Computed values

tetragonal Co2NiSn (#123) was studied in HSE, where its ΔE_f equals -0.1 eV per atom.

rhombohedral Ti2V2C3 (#160) ((0001) in-plane biaxial strain of +2%, no out-of-plane cell relaxation) was studied in r²SCAN, where its average DOS within approximately ±0.2 eV of the Fermi level equals 0.446 states/eV per atom, its strain energy equals 13.10 meV per atom and its average in-plane stress (σ_xx + σ_yy)/2 (tensile > 0) equals 9.776 GPa.

monoclinic Be2Ge2P3As (#5) was studied in r²SCAN, where its bulk modulus B equals 88 GPa.

Within r²SCAN, monoclinic ScMnBr5 (#15) (remark: without LO-TO splitting) is found to have an ω_max(Γ) of 258 cm-1.

Within r²SCAN, monoclinic RbKAuAs (#11) is found to have a conduction-band effective mass of 0.34 m_e.

Within SevenNet-0 (machine-learned potential), rhombohedral In4GaN4Bi (#160) is found to have a bulk modulus B of 67 GPa.

monoclinic Sc5In2N7 (#12) (ordering with C2/m symmetry, 33% of pairs unlike) was studied in vdW-DF-cx, where its ΔE_f equals -1.7 eV per atom.

Within rMS-RPBEl, FeGaAl (Pmmm) is found to have a computed bandgap energy of 0.0 eV.

Within PET-OMat-S (machine-learned potential), Fe3PtSi4 (R3) is found to have a bulk modulus B of 188 GPa.

Within MVS, hexagonal CoPd5 (#187) (+0.8% isotropic strain within the (0001) plane) is found to have a magnetization M of 0.6 μB per atom.

Within r2SCAN+D3(BJ), tetragonal Tl2GeTe (#122) is found to have a computed bandgap energy of 0.0 eV.

Within GLLB-SC, trigonal CdZn5Se4Te2 (#157) (+0.8% isotropic strain within the (0001) plane) is found to have a conduction-band effective mass of 0.11 m_e.

FeCo3Ni2 (Amm2) was studied in PET-OMat-S (machine-learned potential), where its bulk modulus B equals 86 GPa.

Within TM, monoclinic ZrTiSe3Te (#8) (3 GPa) is found to have an average DOS within approximately ±0.2 eV of the Fermi level of 0.223 states/eV per atom.

Within r²SCAN, Co2NiIrAl4 (Pmm2) is found to have an average DOS within approximately ±0.2 eV of the Fermi level of 0.281 states/eV per atom, an electron spin polarization in an energy window around E_F of 37.96 % and a max. atomic spin moment m_s of 0.927 μ_B.

Zr2Fe2GeSb (I-42d) (spins ferromagnetic) was studied in DFT-LDA (remark: doubtful: it includes the strain energy of another functional's geometry), where its ΔE_f equals -0.4 eV per atom.

monoclinic C4H10Cl2N10Zn (#15) was studied in HSE, where its computed bandgap energy equals 5.7 eV.

trigonal LuAlSi2 (#164) was studied in HSE, where its volume equals 19 Å^3/atom.

Within HSE12s, cubic LaCuO3 is found to have a volume of 11 Å^3/atom. In the lab, LaCuO3 (P4/mmm) shows a volume of 11.59 Å³/atom (diffraction).

Within DFT-LDA, tetragonal Ta5Te2 (#139) is found to have an average DOS within approximately ±0.2 eV of the Fermi level of 0.698 states/eV per atom.

Within rev-vdW-DF2, triclinic RuTeCl (#1) is found to have an average DOS within approximately ±0.4 eV of the Fermi level of 0.503 states/eV per atom.

Within PET-OMat-S (machine-learned potential), orthorhombic In2Al2NSb3 (#25) is found to have a modulus of rigidity (Hill average) of 23.26 GPa, a VRH Young's modulus of 60.26 GPa, a ν_H of 0.296, an aggregate compressional wave velocity V_P of 3.954 km/s, a speed of sound (shear waves, polycrystal) of 2.130 km/s and a Debye temperature Θ_D from the average sound velocity of 236.4 K.

Within r²SCAN, orthorhombic CrIr3Ru2 (#38) (under uniaxial strain of -1.5% in the [010] direction) is found to have an average DOS within approximately ±0.2 eV of the Fermi level of 0.736 states/eV per atom, a strain energy of 5.909 meV per atom and a uniaxial stress (tension positive) of -9.196 GPa.

Within mBEEF, hexagonal ZnWN2 (#186) (5 GPa) is found to have a volume of 10 Å^3/atom.

Within GGA-PBEsol, BaSb3 (P21/c) (remark: doubtful: the gap is so narrow that the bands may be inverted) is found to have a hole effective mass (harmonic mean over directions) of 0.412 m_e.

trigonal Rb2AgCoCl6 (#164) was studied in PET-OMat-S (machine-learned potential), where its lowest ω_opt(Γ) (< 0 if imaginary) equals 28.15 cm-1.

Within r2SCAN-L, Ag2SiSe3 (P21/c) (remark: doubtful: it includes the strain energy of another functional's geometry) is found to have a ΔE_f of -0.3 eV per atom.

Ta5Fe (P4/mmm) was studied in r²SCAN, where its average DOS within approximately ±0.2 eV of the Fermi level equals 0.851 states/eV per atom, its electron spin polarization in an energy window around E_F equals 4.83 %, its modulus of rigidity (Hill average) equals 67.61 GPa, its VRH Young's modulus equals 182.4 GPa, its second-order elastic constant C11 equals 285.9 GPa and its second-order elastic constant C12 equals 160.3 GPa.

Within r²SCAN, InGa6As7 (R3) (on the lattice of InGa6P7) is found to have a conduction-band effective mass of 0.36 m_e.

trigonal Nb2SSeTe2 (#156) (-0.5% isotropic strain within the (0001) plane) was studied in HSE, where its computed bandgap energy equals 0.0 eV.

tetragonal Ce2Se2BrCl (#115) (under uniaxial strain of +2% in the [001] direction) was studied in OFR2, where its volume equals 25 Å^3/atom.

β-BaHfP2O8 was studied in DFT-LDA, where its conduction-band effective mass equals 0.67 m_e.